{"formula": "RbCdSb", "sg": "P4/nmm", "xc": "DFT-LDA", "volume [Å³ per atom]": 31.7}
{"formula": "MoNbN2", "sg": "P-3m1", "case": "-1.5% uniaxial strain along [0001]", "xc": "GGA-PBEsol", "volume [Å³ per atom]": 10.1}
{"formula": "Zn3Mn", "sg": "Pm-3m", "measured": "volume 14.38 Å³/atom (diffraction)", "xc": "GGA-PBE", "remark": "not the ground state", "volume [Å³ per atom]": 13.6}
{"formula": "NbW2MoSe8", "sg": "P3m1", "xc": "PBE+D3(BJ)", "heat of formation [eV atom⁻¹]": -0.65}